Calculated properties

With r²SCAN, we obtain for Co$_2$CuPt$_2$Ru$_2$ (Pm, #6) a mass density of 13.81 g/cm3, an average distance from each atom to its closest neighbor of 2.530 Å, a length of lattice vector a of 4.634 Å, a length of lattice vector b of 2.670 Å, a c-axis length of 15.11 Å and a conventional unit cell angle β of 95.31 degrees.
With MACE-MPA-0 (machine-learned potential), we obtain for Co$_2$Cr (Pnma, #62) (with the lattice vectors of CrRh$_2$) a VRH shear modulus G of 47.44 GPa, a VRH Young's modulus of 102.4 GPa, a Poisson's ratio ν$_H$ in the Hill approximation of 0.080, a v$_L$ (polycrystal) of 3.845 km s⁻¹, a transverse sound velocity v$_t$ of the polycrystalline aggregate of 2.598 km s⁻¹ and a θ$_D$ from the mean sound velocity of 355.6 K.
With MS-PBEl, we obtain for Cr$_3$N$_2$ (R-3c, #167) an atomic volume of 9.0 Å³ per atom.
Calculations on Co$_3$Hf$_2$Mn (R-3m, #166) ((0001) biaxial strain, ε = -1%) with GGA-PBEsol yield a total magnetic moment per atom of 0.38 μ_B/atom.
With LAK, we obtain for sinoite (disilicon dinitride oxide) (shear strain of +3.6% between the [100] and [010] directions) an electron effective mass of 0.48 m₀.
With r²SCAN, we obtain for C$_3$Pb$_2$Ta$_5$ (R-3m, #166) (with the lattice vectors of Ta$_5$Al$_2$C$_3$) an average distance from each atom to its closest neighbor of 2.301 Å and a ⟨d$_{NN}$⟩ (Pb site, 12-fold coordination) of 3.008 Å.
Calculations on PbBi2S4 (R-3m) (-2% biaxial strain in the (0001) plane) with HSE yield a theoretical energy gap of 1.41 eV.
Calculations on CoMn$_2$Mo$_6$Ni$_3$ (P4mm, #99) with PET-OMat-S (machine-learned potential) yield a lowest zone-center optical phonon frequency (negative if imaginary) of 44.82 cm^-1.
With r²SCAN, we obtain for C$_2$UV (Pnma, #62) a length of lattice vector a of 5.550 Å, a length of lattice vector b of 3.192 Å, a c-axis length of 10.74 Å, a mass density of 10.93 g/cm3, an average distance from each atom to its closest neighbor of 2.148 Å and a shortest C–X distance (X in the first shell) of 2.057 Å. Experimentally, C2UV (Pnma) has a = 5.523, b = 3.25, c = 10.714 Å (on the paper's own axes).
Calculations on MnOs6Al5 (Cmmm) with AM05 yield a total magnetic moment per atom of 0.18 μ_B/atom.
With HSE, we obtain for wurtzite-stannite Cu$_2$GeHgS$_4$ (at a pressure of 4 GPa) a length of lattice vector a of 7.614 Å, a length of lattice vector b of 6.459 Å, a c-axis length of 6.246 Å, a mass density of 5.715 g/cm3, an average distance from each atom to its closest neighbor of 2.263 Å and a shortest Ge–X distance (X in the first shell) of 2.208 Å. Experimentally, Cu2GeHgS4 (Pmn21) has a = 7.688, b = 6.556, c = 6.314 Å (X-ray powder diffraction, on the paper's own axes). Experimentally, Cu2GeHgS4 (high-temperature orthorhombic, Pmn21) at ambient pressure has a density of 5.5185 g/cm³ (calculated from X-ray cell).
With r²SCAN, we obtain for Ag$_3$S$_4$TlZr (P-43m, #215) ((001) biaxial strain, ε = -0.5%) an atomic volume of 27.2 Å³ per atom.